When MgCdTe2 in R3m ((0001)-plane biaxial strain: +0.75%) is calculated with PBEsol, the volume per atom is 34 A^3/atom.
We ran PBE on ScGaAl2N4 in Pm ((001)-plane biaxial strain: +0.8%) and found that its wavenumber of the lowest-lying optical phonon at the Brillouin zone centre (negative if imaginary) is 151.9 1/cm, its mean clamped-ion dielectric constant is 5.576 and its zero-frequency electronic refractive index (directional average) is 2.361.
We ran PBEsol+U on lead zirconate titanate 50/50 (Pb2ZrTiO6) in R3m and found that its computed bandgap energy is 2.8 eV.
When lanthanum copper oxysulfide (LaCuOS) in P4/nmm (uniaxially strained by -1.5% along [110]) is calculated with PET-MAD-S 1.6 (machine-learned potential), the energy relative to the unstrained structure is 1.418 meV per atom and the applied uniaxial stress (σ > 0 for tension) is -1.805 GPa.
When In4NSb3 in P-4m2 is calculated with PBEsol, the ρ is 6.072 g cm⁻³, the average nearest-neighbor distance is 2.606 angstrom, the unit cell dimension a is 4.332 angstrom, the unit cell dimension c is 12.22 angstrom and the average nearest-neighbor distance at the 4-coordinate N site is 2.337 angstrom.
When AlB7N8 in Imm2 (at 1.5 GPa) is calculated with PBE+D3(BJ), the unit cell dimension a is 2.573 angstrom, the b lattice parameter is 24.96 angstrom, the unit cell dimension c is 4.525 angstrom, the ρ is 2.453 g cm⁻³, the average nearest-neighbor distance is 1.475 angstrom and the distance from boron to the closest atom in its first coordination shell is 1.329 angstrom.
When β-NbRu is calculated with PBE, the volume per atom is 16 A^3/atom. As measured, it has a volume of 16.14 Å³/atom (diffraction).
When Sn2SSe3 in P-3m1 (+1% biaxial strain in the (0001) plane) is calculated with GLLB-SC, the hole effective mass (harmonic mean over directions) is 1.059 mₑ.
When W2MoN3 in P-6m2 is calculated with AM05, the volume per atom is 10 A^3/atom.
When Li4Fe2O5 in C2/c is calculated with PBE+U, the maximum atom-resolved spin moment is 4.150 Bohr magnetons.
We ran LDA on Y2InGaO6 in P-6m2 (remark: doubtful: it includes the strain energy of another functional's geometry) and found that its E_form is -3.0 eV per atom.
When BaCd in Pm-3m is calculated with RPBE, the E_form is -0.3 eV per atom.
We ran r2SCAN on NaCl-type silver monofluoride and found that its volume per atom is 15 A^3/atom. Measurements on it find a volume of 14.89 Å³/atom (diffraction).
When HfPtSi2 in Pmn21 (-2.4% biaxial strain in the (001) plane) is calculated with PW91, the density of states within about 0.2 eV of the Fermi energy is 0.310 states/eV per atom.
When Cs2Pb2Cl3Br3 in P-4m2 is calculated with PBEsol, the E_form is -1.5 eV per atom.
When In2PAs in Cm is calculated with PBE, the incompressibility is 54 GPa.
We ran PET-OMat-S (machine-learned potential) on KScGa8 in C2/m and found that its modulus of rigidity (Hill average) is 19.35 GPa, its Young's modulus (Voigt–Reuss–Hill average) is 51.01 GPa, its ν (Hill average) is 0.318, its polycrystalline longitudinal elastic wave velocity v_l is 3.748 km/s, its shear sound speed (polycrystalline) is 1.936 km/s and its θ_D from the mean sound velocity is 235.2 K.
We ran PBE on ferrite (elemental iron) and found that its ρ is 8.075 g cm⁻³, its average nearest-neighbor distance is 2.462 angstrom, its unit cell dimension a is 2.843 angstrom and its average nearest-neighbor distance at the 8-coordinate Fe site is 2.462 angstrom. As measured, it has a density of 7.86 g/cm³ (α (bcc)) and a = 2.866 Å (bcc, polycrystal, 298 K, high-purity vacuum-melted iron).
We ran PET-OMAD-S (machine-learned potential) on In3P2Sb in P3m1 and found that its modulus of rigidity (Hill average) is 24.43 GPa, its Young's modulus (Voigt–Reuss–Hill average) is 63.63 GPa, its stiffness matrix element C11 is 86.84 GPa, its stiffness matrix element C12 is 37.56 GPa, its stiffness matrix element C13 is 32.12 GPa and its stiffness matrix element C33 is 106.1 GPa.
We ran r2SCAN on fluorite hafnium dioxide and found that its E_form is -3.8 eV per atom. In experiments on HfO2 (phase not stated), the formation enthalpy is -273.6 kcal/mol (298.15 K, combustion calorimetry).
When LiMnSeTe in Cm (-1.5% uniaxial strain along [100]) is calculated with PBE, the density of states within about 0.4 eV of the Fermi energy is 0.247 states/eV per atom and the maximum atom-resolved spin moment is 4.297 Bohr magnetons.
We ran PET-OMat-S (machine-learned potential) on SnSi11 in P3m1 and found that its volume per atom is 22 A^3/atom.
We ran PBE on In2AlGaSe6 in R3 (remark: doubtful) and found that its density of states within about 0.2 eV of the Fermi energy is 0.018 states/eV per atom.
When Ba2SbTaO6 in Fm-3m is calculated with LDA (remark: doubtful), the wavenumber of the lowest-lying optical phonon at the Brillouin zone centre (negative if imaginary) is -124.0 1/cm.
When SnGeO4 in P2/c ((001)-plane biaxial strain: +1%) is calculated with SCAN (remark: doubtful), the hole effective mass (harmonic mean over directions) is 3.760 mₑ.
We ran PBEsol on PdPtNi2 in Cmmm and found that its density of states within about 0.2 eV of the Fermi energy is 1.578 states/eV per atom, its Fermi velocity averaged over the Fermi surface is 2.591 10⁵ m/s, its electron spin polarization in an energy window around E_F is -60.05 %, its maximum atom-resolved spin moment is 0.712 Bohr magnetons, its ħω_p (directional average) is 6.409 eV and its product of resistivity and electron mean free path, averaged over directions is 5.088 10⁻¹⁶ Ω m².
When Ba3Hf2SnO9 in Cmmm (at p = 10 GPa) is calculated with MS2, the effective mass of electrons is 0.76 mₑ.
We ran PET-OMat-S (machine-learned potential) on ThRh2Si2 in I4/mmm (remark: without LO-TO splitting) and found that its highest Γ-point phonon frequency is 387 1/cm.
When boron nitride (BN) in Fmm2 ((010)-plane biaxial strain: +1.5%) is calculated with LDA, the volume per atom is 9 A^3/atom. Experimentally, unstrained BN (F-43m) has a volume of 5.91 Å³/atom (diffraction).
We ran r2SCAN on ScTaFe2 in Fm-3m (in the TiTaFe2 lattice) (remark: doubtful) and found that its density of states within about 0.2 eV of the Fermi energy is 0.165 states/eV per atom.
We ran HSE06@PBE on PbSi4C7 in P-6 (at p = 1 GPa) and found that its computed bandgap energy is 0.8 eV.
We ran r2SCAN on Ge5Se4Te in C2/m (at p = 2 GPa) and found that its volume per atom is 22 A^3/atom.